crystal; symmetry; system; method; result; experiment
KBaScGe2O7; P-1; -; DFT (r2SCAN); formation energy -2.59 eV/atom; -
TaS2Br2; P-1; (001) slab; HSE06, with the vacuum from r2SCAN+rVV10; "ionisation energy by HSE06 5.69 eV; electron affinity by HSE06 at the most stable face 3.34 eV"; -
BaInGaO4; Pnma; -; r2SCAN+rVV10; magnetic moment 0.00 μB/atom; -
Sc3InO; Pm-3m; (100) slab; DFT (r2SCAN); surface energy 1.24 J/m2; -
lithium zinc vanadate; R3; -; DFT (r2SCAN); formation energy -2.33 eV/atom; -
L21 Ni2CuSb; -; -; DFT (r2SCAN); magnetic moment 0.00 μB/atom; -
h-boron nitride; P6_3/mmc; (0001) slab; r2SCAN+D4; ionization potential 6.07 eV; -
NbC gate on 2.15-nm-thick HfO2 and 0.4-nm-thick SiO2 with 3 oxygen-plane and 4 contact-plane vacancies, a capping plane containing 1 Al and 2 Zr, and a second plane containing 2 N; -; -; DFT-PBE; work of separation 7.88 J/m²; -
Ru(0001) at 300 °C and 100 Pa; -; -; VASP (RPBE); "lowest exchange energy with the second layer 0.00 eV; barrier of OH + H 1.12 eV; log10 of the cleaning time in seconds 2.62"; -
Sr3Sn4Se7; P2_1/c; -; r2SCAN+rVV10; theoretical band gap 1.07 eV; -
700 °C-grown Si_(1−x)Ge_x:B (x = 5%, B concentration 10^15.4 cm⁻³); -; -; VASP (PBEsol with hybrid band edges); "log10 of the holes per cm³ 15.40; supersaturation -0.783 eV"; -
braunite Mn7SiO12; -; neutral oxygen vacancy (VO); r2SCAN+U; change of the net moment by a vacancy 2 μB; -
Sc2Ir5GeB2; P4/mbm; -; a learned potential, on slabs that it relaxed and DFT didn't; "mean surface energy of the equilibrium shape, from slabs that a learned potential relaxed and DFT didn't 2.47 J/m²; share of the equilibrium shape on its main form of face, from slabs that a learned potential relaxed and DFT didn't 47 %; flatness of the equilibrium shape, from slabs that a learned potential relaxed and DFT didn't 1.1; elongation of the equilibrium shape, from slabs that a learned potential relaxed and DFT didn't 1; sphericity of the equilibrium shape, from slabs that a learned potential relaxed and DFT didn't 0.96"; -
ZrTe2Se; P2_1/m; -; rev-vdW-DF2; magnetic moment 0.00 μB/atom; -
beta-tantalum oxynitride; P2_1/c; -; r2SCAN+rVV10; "density 11.02 g/cm³; energy above competing phases -81 meV/atom; cohesive energy 7.57 eV/atom"; -
Y2HgSe4; P2/c; -; r2SCAN+rVV10; "density 5.61 g/cm³; cohesive energy 4.50 eV/atom"; -
H-Si-S-Si(O)-CH3 dimer structure at an applied strain of +1%; -; -; r2SCAN ΔSCF with a full core hole; "O 1s shift -1.12 eV; Si 2p shift of the left atom 0.80 eV; Si 2p shift of the right atom 1.36 eV"; -
Y2ScNi2; R-3; -; DFT (r2SCAN); formation energy -0.32 eV/atom; -
RbTlF2; P4/nmm; (001) slab; r2SCAN+rVV10; ionization potential 5.75 eV; -
CsNa2PO4; Cmcm; -; DFT (r2SCAN); "density 3.49 g/cm³; cohesive energy 4.52 eV/atom"; -
LaCuO3; R-3c; neutral oxygen vacancy (VO); DFT (r2SCAN); change of the net moment by a vacancy 0.00 μB; -
Li3Mg2SbTe2; R3m; -; hybrid DFT (HSE06); theoretical least direct gap 2.41 eV; -
VCoNi2; Ama2; -; DFT (r2SCAN); formation energy -0.16 eV/atom; -
ATS-type SiO2 at 340 K and 6 bar; -; -; PBE-D3(BJ); energy above the quartz form 10.2 kJ/mol per T; -
RuSi4P4; P1; -; r2SCAN+rVV10; formation energy -0.42 eV/atom; -
Li3TaTe4; P-43m; -; the study of doping limits (r2SCAN+rVV10, against HSE06's band edges); "p-type doping limit above the valence-band top 0.55 eV; n-type doping limit below the conduction-band bottom 0.49 eV; lower doping limit 0.49 eV"; -
HgThTe4; P4/nbm; -; r2SCAN+rVV10; magnetic moment 0.00 μB/atom; -
LaRh2In; Fm-3m; (110) slab; DFT-PBE; surface energy 0.73 J/m2; -
Rh/Si(3 ML)/GaP(110); -; -; our DFT code (PBE); "electron barrier 1.62 eV; log10 of the density of mid-gap states 13.27 per eV and cm²; work of separation 2.56 J/m²"; -
α-magnesium chloride; R-3m; -; DFT (r2SCAN); volume 23.3 Å³/atom; volume = 21.88 Å³/atom (diffraction)
CN|Si3|Br at +2% strain with 25×10¹² electrons per cm²; -; -; DFT (r2SCAN); Stark shift of the gap -55 meV; -
BaGeCl4; P21; -; vdW-DF-cx; density 3.60 g/cm³; -